First-principles data

r²SCAN predicts that Ti2AgAu [Pmm2] (1 + 1 superlattice) has a density of 9.796 g/cm³, a mean distance to the nearest neighbour of 2.849 Å, a lattice constant a of 2.946 Å, a lattice constant b of 4.628 Å, a lattice constant c of 4.980 Å and a mean distance from Ag to its 12 nearest neighbours of 2.884 Å.
rev-vdW-DF2 predicts that ordered Hf0.5Ti0.5Br1.5Cl1.5 [P-31m] (2 + 2 superlattice) (remark: doubtful: differences from other cells or methods may come from unequal k-meshes, smearings or other settings) has a density of states within about 0.4 eV of the Fermi level of 0.565 states/eV per atom, a spin polarisation near the Fermi level of 37.14 % and a largest spin moment on one atom of 0.339 μB.
LAK predicts that Ti2CO [P4/mmm] (remark: doubtful: it includes the strain energy of another functional's geometry) has a formation energy of -1.80 eV/atom.
LDA (VWN) gives CdZn5Se3S3 [R3] (1 + 1 superlattice) a mean electron effective mass of 0.11 m_e.
r²SCAN gives CoAgCu4 [C2/m] (2 + 2 superlattice) (remark: doubtful: it includes the strain energy of another functional's geometry) a formation energy of 0.18 eV/atom.
rev-vdW-DF2 predicts that a 2D sheet of CaTlSCl (two layers, parallel, Tl over S) has a binding energy of the two layers of 0.166 J/m².
r²SCAN gives ordered LaPd2SbAs0.5P0.5 [P21/m] (2 + 2 superlattice) a volume of 20.9 Å³/atom.
r²SCAN+D3(BJ) gives BaSrAu2Si2 [P-6m2] (1 + 1 superlattice) a density of states within about 0.4 eV of the Fermi level of 0.566 states/eV per atom.
HSE gives MgMnSe2 [P4/mmm] (1 + 1 superlattice) (remark: not the ground state) a largest spin moment on one atom of 4.557 μB.
GGA-PBEsol gives CoCu2 [Cmcm] a density of 9.304 g/cm³, a mean distance to the nearest neighbour of 2.424 Å, a lattice constant a of 7.490 Å, a lattice constant b of 4.358 Å, a lattice constant c of 4.068 Å and a mean distance from Co to its 12 nearest neighbours of 2.497 Å.
PET-OMat-S (machine-learned potential) predicts that Co4PdPtNi6 [P3m1] (1 + 1 superlattice) has a shear modulus (Hill average) of 92.60 GPa, a Young's modulus (Hill average) of 239.0 GPa, an elastic constant C11 of 349.2 GPa, an elastic constant C12 of 134.5 GPa, an elastic constant C13 of 98.33 GPa and an elastic constant C33 of 350.3 GPa.
PET-MAD-S 1.6 (machine-learned potential) predicts that CuAu-ordered CuInSe2 has a volume of 24.6 Å³/atom. Experiment gives CuInSe2 (I-42d) a volume of 24.29 Å³/atom (diffraction).
SOGGA predicts that VMoB3 [Amm2] (1 + 1 superlattice) has a volume of 8.7 Å³/atom.
SevenNet-l3i5 (machine-learned potential) predicts that MgCdSc4O2 [R-3m] (1 + 1 superlattice) has a formation energy of -1.39 eV/atom.
PBEsol+D3(BJ) predicts that ordered Ba0.5Sr0.5InSnH [Pc] (2 + 2 superlattice) (remark: doubtful: it includes the strain energy of another functional's geometry) has a formation energy of -0.49 eV/atom.
vdW-DF-cx gives YPtGe2 [Cmcm] (remark: doubtful: it includes the strain energy of another functional's geometry) a formation energy of -0.85 eV/atom.